Calculated properties

With DFT (LDA), we obtain for TaNbS<sub>4</sub> (P-3m1) (2/2 SL) a formation energy of -1.32 eV per atom. Calculations on CoIr<sub>2</sub>Si<sub>2</sub> (P-3m1) with DFT-r2SCAN yield a formation energy of -0.58 eV per atom. With PET-OMat-S (machine-learned potential), we obtain for Nd2MnReGe2 (P-4m2) (1 + 1 superlattice) a bulk modulus of 86 GPa. Calculations on MnFe (Cmcm) with DFT-r2SCAN yield a density of 9.016 g/cm³, a mean distance to the nearest neighbour of 2.324 Å, a lattice constant a of 2.437 Å, a lattice constant b of 17.43 Å, a lattice constant c of 3.844 Å and a mean distance from Fe to its 11 nearest neighbours of 2.409 Å. With DFT-r2SCAN, we obtain for BaSrAg<sub>4</sub>Al<sub>2</sub> (Amm2) (1/1 SL) a density of states within about 0.4 eV of the Fermi level of 0.539 states/eV per atom. With HSE06+D3, we obtain for a sheet of PbZnSeTe a lattice constant a of 4.264 Å, a mean distance to the nearest neighbour of 2.684 Å and a height between the outermost atoms of 4.992 Å. With MACE-MPA-0 (machine-learned potential), we obtain for cubic perovskite LaAlO<sub>3</sub> a volume of 11.1 Å³ per atom. Measurements on LaAlO3 (Pm-3m) find a volume of 11.11 Å³/atom (diffraction). Calculations on full-Heusler FeCo<sub>2</sub>Ga with DFT-PBEsol yield a density of states within about 0.4 eV of the Fermi level of 0.510 states/eV per atom, a spin polarisation near the Fermi level of -14.19 % and a largest spin moment on one atom of 2.720 μB. Calculations on RbO (Cmce) with DFT-r2SCAN yield a formation energy of -1.16 eV per atom. When Rb2O2 (Immm) is measured, the formation enthalpy is -118.1 kcal/mol. Calculations on DyCo2BC (I4mm) with DFT-PBEsol yield a volume of 11.0 Å³ per atom. Calculations on Mo<sub>2</sub>C (P-3m1) with DFT-r2SCAN yield a density of states within about 0.4 eV of the Fermi level of 0.506 states/eV per atom, a shear modulus (Hill average) of 151.3 GPa, a Young's modulus (Hill average) of 385.3 GPa, an elastic constant C11 of 498.0 GPa, an elastic constant C12 of 138.4 GPa and an elastic constant C13 of 196.4 GPa. When Mo2C (Pbcn) is measured, the shear modulus is 139 GPa (ultrasonic pulse-echo). When Mo2C (β, hcp, P63/mmc) is measured, the Young's modulus is 533 GPa. With rMS-RPBEl, we obtain for Pd<sub>3</sub>Cu<sub>2</sub> (R-3m) (remark: doubtful: it includes the strain energy of another functional's geometry) a formation energy of -0.03 eV per atom. With DFT-PBEsol, we obtain for PdNiSi (P4/nmm) a formation energy of -0.73 eV per atom. With DFT-r2SCAN, we obtain for Mn2CoAl (F-43m) a reflectance at 589 nm of 46.10 %, a refractive index at 193 nm of 1.594 and an extinction coefficient at 193 nm of 1.797. With DFT-r2SCAN, we obtain for La<sub>2</sub>NiCuAs<sub>2</sub> (P-6m2) a formation energy of -1.13 eV per atom. Calculations on HfVNi<sub>2</sub>Ge<sub>2</sub> (Pmm2) (1/1 SL) with DFT (LDA) yield a calculated band gap of 0.00 eV. Calculations on Ba3STeSe (P2/c) (2/2 superlattice) with DFT-HSE06 yield a volume of 37.5 Å³ per atom. With SevenNet-l3i5 (machine-learned potential), we obtain for TaNbV<sub>4</sub> (F-43m) a volume of 15.3 Å³ per atom. Calculations on Y<sub>2</sub>SnGe (Amm2) (3/3 SL) with DFT-r2SCAN yield a mean distance from Sn to its 9 nearest neighbours of 3.122 Å. With DFT-PBEsol, we obtain for Fe2PtNi3 (P4/mmm) a net magnetic moment of 1.22 μB per atom. Calculations on PbMgSeTe (P6<sub>3</sub>mc) with DFT-HSE06 yield a formation energy of -0.80 eV per atom. Calculations on In<sub>3</sub>AsSb<sub>2</sub> (F222) with r2SCAN+SOC yield a density of states within about 0.4 eV of the Fermi level of 0.391 states/eV per atom. Calculations on Zr<sub>2</sub>Ti<sub>2</sub>Mn<sub>3</sub>Rh (P4mm) (2/2 SL) with WC (remark: doubtful: the result may owe much to the strain of another method's geometry) yield a largest spin moment on one atom of 2.782 μB. Calculations on ZnSiSbAs (C2) (3/3 SL) with DFT-r2SCAN yield a mean electron effective mass of 0.10 electron masses.